Computed values

Calculations on A15 Cr₃Ru (Pm-3n, No. 223) with OFR2 yield a D(E) averaged from about 0.2 eV below to about 0.2 eV above EF of 1.375 states/eV per atom.
Calculations on Hf₂ZrSn₂Te₁₀ (P-3m1, No. 164) with HSE06+D3(BJ) yield a theoretical energy gap of 0.0 eV.
With HSE06, we obtain for Rb₂ZnSnTe₄ (I-42m, No. 121) (-0.5% axial strain in the [001] direction) an a of 8.960 Å, a lattice constant c of 7.222 Å, a mass per unit volume of 4.957 g/cm³, a mean nearest-neighbour distance of 2.952 Å, a min. Sn–1NN distance of 2.762 Å and a longest center-to-vertex distance in the Sn coordination polyhedron of 2.762 Å.
With r2SCAN, we obtain for CeCoSi2 (Cmcm) a volume of 17 Å^3/atom.
Calculations on C22H14N2 (P21/c) (at 4.5 GPa) with PET-MAD-S 1.6+D3(BJ) (machine-learned potential) (remark: without LO-TO splitting) yield a highest Γ-point phonon frequency of 3559 1/cm.
With optB88-vdW, we obtain for Rb₂CaMgSb₂ (P-4m2, No. 115) a volume of 37 Å^3/atom.
Calculations on BAl2N2As (P3m1) with PBEsol yield a ΔEf of -0.9 eV per atom.
With r2SCAN, we obtain for RbBaAs (P-62m, No. 189) a ΔEf of -0.8 eV per atom.
Calculations on orthorhombic TiNiSi (Pnma) (+2% uniaxial strain along [100]) with r2SCAN yield a volume of 13 Å^3/atom. When unstrained TiNiSi (Pnma) is measured, the volume is 13.19 Å³/atom (diffraction).
With MACE-MPA-0 (machine-learned potential), we obtain for Sr2CuGe (R3m) a bulk modulus B of 24 GPa.
Calculations on InBi₂ (P6/mmm, No. 191) (+1.6% axial strain in the [1-100] direction) with PBEsol yield a D(E) averaged from about 0.2 eV below to about 0.2 eV above EF of 0.501 states/eV per atom, a Fermi velocity averaged over the Fermi surface of 10.32 10⁵ m/s and a uniaxial stress σ (positive in tension) of -0.020 GPa.
Calculations on ordered Sc₀.₇₅Al₀.₂₅N (C2/m, No. 12) with LDA (remark: doubtful: it includes the strain energy of another functional's geometry) yield an energy relative to the ordered P2/m structure of -8.400 meV atom⁻¹.